Calculated properties

At the r2SCAN+rVV10 level, trigonal Sn<sub>2</sub>InSe<sub>2</sub>Br [P3m1] shows an average volume per atom of 29.4 Å^3/atom.

According to r²SCAN, orthorhombic RuYH<sub>3</sub> [Cmcm] has an average volume per atom of 10.0 Å^3/atom.

According to r2SCAN+rVV10, Mn3SeS2 [P63/mmc] has an average volume per atom of 17.8 Å^3/atom.

According to r2SCAN+rVV10, rock salt silver monoiodide has an average volume per atom of 27.9 Å^3/atom. Measurements on AgI (P6mm) find a volume of 34.45 Å³/atom (diffraction).

According to r²SCAN, cubic SnZrBa<sub>2</sub>O<sub>6</sub> [Fm-3m] has an average volume per atom of 14.5 Å^3/atom.

According to HSE, cubic TlLi<sub>2</sub>Sb [Fm-3m] has an average volume per atom of 21.9 Å^3/atom.

At the HSE06+D3 level, orthorhombic HgI<sub>2</sub> (mercury diiodide) [Pnma] shows an average volume per atom of 38.9 Å^3/atom. Experimentally, HgI2 (P42/nmc) has a volume of 39.67 Å³/atom (200 K, diffraction).

At the r²SCAN level, cubic TlTh<sub>3</sub>C [Pm-3m] shows an average volume per atom of 26.4 Å^3/atom.

At the GGA-PBEsol level, hexagonal AlZn [P6<sub>3</sub>/mmc] shows an average volume per atom of 15.2 Å^3/atom.

At the r2SCAN+rVV10 level, orthorhombic CuBi<sub>2</sub>CsS<sub>4</sub> [Cmc2<sub>1</sub>] shows an average volume per atom of 25.9 Å^3/atom. In the lab, CuBi2CsS4 (Cmc21) shows a volume of 26.35 Å³/atom (diffraction).

According to r²SCAN, Rb4Ta3SbO12 [Pm] has an average volume per atom of 13.1 Å^3/atom.

According to r²SCAN, cubic Be<sub>3</sub>Pt<sub>4</sub> [Im-3m] has an average volume per atom of 12.3 Å^3/atom.